Computed values

## GeCl<sub>3</sub> (space group No. 148), at 4 GPa
rev-vdW-DF2 results
median photon energy of the optical transitions: 7.872 eV

## Ca<sub>2</sub>Ni<sub>2</sub>GaSn<sub>3</sub> (space group No. 8), at 0.5 GPa
SG4 results
density of states within about 0.2 eV of the Fermi energy: 0.370 states/eV per atom

## PbSiGe<sub>6</sub> (space group No. 82), ε<sub>biax</sub> = -2.25% in the (110) plane, all other strains zero
DFT-PBEsol results
calculated bandgap energy: 0.00 eV

## MnFe4Pt3 (space group Pm), -1% biaxial strain in the (001) plane
DFT-HSE06 results
calculated bandgap energy: 0.00 eV

## NaHg<sub>2</sub>GaS<sub>4</sub> (space group No. 121), ε<sub>biax</sub> = +2.25% in the (001) plane, all other strains zero
DFT-r2SCAN results
calculated bandgap energy: 0.94 eV

## ZnGa<sub>2</sub>S<sub>4</sub> (space group No. 164)
HSE06+D3 results
effective mass of electrons: 0.26 mₑ

## CoPtCu<sub>3</sub>Al<sub>3</sub> (space group No. 99)
DFT-r2SCAN results
enthalpy of formation: -0.34 eV per atom

## Ti<sub>4</sub>N<sub>2</sub>O<sub>5</sub> (space group No. 108)
DFT-r2SCAN results
wavenumber of the lowest-lying optical phonon at the Brillouin zone centre (negative if imaginary): 70.29 cm^-1

## Co<sub>6</sub>GaAl<sub>5</sub> (space group No. 65)
DFT-r2SCAN results
V/N: 11.3 Å3/atom

## C<sub>6</sub>H<sub>12</sub>O<sub>2</sub> (space group No. 2)
HSE06+D3 results
V/N: 8.4 Å3/atom
experiment: volume = 8.85 Å³/atom (150 K, diffraction)

## W2C (space group P-31m)
mBEEF results
power reflection coefficient at 589 nm: 51.81 %
index of refraction at 589 nm: 3.401
extinction coefficient at 589 nm: 2.977
index of refraction at 193 nm: 2.240
extinction coefficient at 193 nm: 2.282

## NbAu<sub>2</sub> (space group No. 71)
DFT-r2SCAN results
V/N: 17.2 Å3/atom
experiment: NbAu2 (P6/mmm): volume = 16.69 Å³/atom (diffraction)

## FeS (space group No. 187)
PBEsol+SOC results
remark: not the ground state
magnetic moment: 1.12 μB/atom

## HfAu4 (space group I4/m), on the lattice of TiAu4
DFT-r2SCAN results
density of states within about 0.2 eV of the Fermi energy: 0.244 states/eV per atom

## YTeSe2O (space group P4/nmm), cell parameters taken from LaTeSe2O
DFT-HSE06 results
calculated bandgap energy: 0.00 eV

## Cs2RbRhO6 (space group Fm-3m), +2% biaxial strain in the (001) plane
DFT-r2SCAN results
strain energy per atom: 3.787 meV/atom
avg. in-plane stress (+ = tension): 1.635 GPa

## Ge<sub>3</sub>Se<sub>4</sub> (space group No. 12)
DFT-r2SCAN results
V/N: 23.0 Å3/atom

## CdRh2Nd (space group Pmma, no. 51)
DFT-PBEsol results
density: 9.634 g/cc
nearest-neighbor distance averaged over all atoms: 2.710 Å
a-axis length: 5.254 Å
cell parameter along the b axis: 4.334 Å
cell parameter along the c axis: 7.002 Å
average distance from the Rh site to its first coordination shell: 2.764 Å

## MoPt (space group No. 51), biaxially strained by +3% in the (001) plane
DFT (LDA) results
density of states within about 0.2 eV of the Fermi energy: 0.865 states/eV per atom
mean magnitude of the group velocity on the Fermi surface: 3.265 10⁵ m/s

## C<sub>6</sub>H<sub>12</sub>N<sub>2</sub>O<sub>4</sub> (space group No. 2)
rVV10 results
median photon energy of the optical transitions: 10.80 eV

## KVSe<sub>2</sub> (space group No. 194)
SG4 results
remark: doubtful
static ε<sub>r</sub>: 16.6

## AlYZn<sub>2</sub> (space group No. 225)
DFT-PBEsol results
density: 5.768 g/cc
nearest-neighbor distance averaged over all atoms: 2.846 Å
a-axis length: 6.573 Å
mean bond length between the Zn site and its 8 nearest neighbours: 2.846 Å

## In<sub>2</sub>Al<sub>7</sub> (space group No. 162)
vdW-DF-cx results
calculated bandgap energy: 0.00 eV

## Hf<sub>5</sub>Co<sub>4</sub>Ge (space group No. 123)
DFT-PBEsol results
V/N: 15.7 Å3/atom